First-principles data

[SevenNet-l3i5 (machine-learned potential)] Au2CoIn (space group P3m1) (remark: without LO-TO splitting): highest zone-center phonon = 203 cm⁻¹
[HSE06@PBE] trigonal MoSSe (space group P3m1): theoretical band gap = 1.0 eV; vs expt.: MoSSe (P3m1): optical gap = 1.68 eV (film, 1 layer, photoluminescence)
[PET-MAD-S 1.6 (machine-learned potential)] trigonal Zn₂SeTe (space group P3m1): bulk modulus = 53 GPa
[r²SCAN+rVV10] orthorhombic VWSi₄ (space group Cmmm): density of states within about 0.2 eV of the Fermi level = 0.307 states/eV per atom
[r2SCAN meta-GGA] WMoO4, sheet: ionization energy = 6.8 eV
[DFT (PBEsol)] Ti2Mo2CN (space group Cmmm): lattice constant a = 6.959 Å, lattice constant b = 6.987 Å, lattice constant c = 3.019 Å, density = 7.097 g/cm³, mean distance to the nearest neighbour = 2.059 Å
[DFT (PBEsol)] CuAlO2 (space group R-3m): lowest optical phonon at the zone centre (negative if imaginary) = -125.8 cm⁻¹
[DFT-LDA] In6AsPO8 (space group P23): hole mass (harmonic mean over directions) = 0.240 m_e
[PET-OMAD-S (machine-learned potential)] Ta2O5 (space group Cmmm), -3% biaxial strain in the (001) plane: energy relative to the unstrained cell = 49.28 meV/atom, mean in-plane stress, positive in tension = -20.86 GPa
[r²SCAN+rVV10] MnFeC2O6 (space group R-3): largest spin moment on one atom = 4.253 μB
[r2SCAN meta-GGA] Y5Si3C (space group P63/mcm) (remark: doubtful: the average over energy may be far from the value at the Fermi level itself, and can even change the other way): density of states within about 0.4 eV of the Fermi level = 0.497 states/eV per atom
[rSCAN] orthorhombic BaCl₂ (space group Pnma), -2.25% equibiaxial strain in (100), other strain components zero (remark: doubtful): hole mass (harmonic mean over directions) = 1.248 m_e
[DFT (PBE)] purple plague (AuAl2) (space group Fm-3m), -0.75% uniaxial strain along [001]: density of states within about 0.2 eV of the Fermi level = 0.306 states/eV per atom, mean Fermi velocity = 10.87 10⁵ m/s, energy relative to the unstrained cell = 0.243 meV/atom, uniaxial stress, positive in tension = -0.539 GPa
[DFT-LDA] cubic Li₂RhGa (space group F4̄3m) (remark: without LO-TO splitting): highest zone-center phonon = 452 cm⁻¹
[DFT (PBEsol)] MoVS₃Te, freestanding sheet, -1.2% equibiaxial in-plane strain (remark: doubtful): work function = 5.8 eV
[DFT (PBEsol)] rhombohedral In₆Se (space group R3̄m): volume = 33 Å³ per atom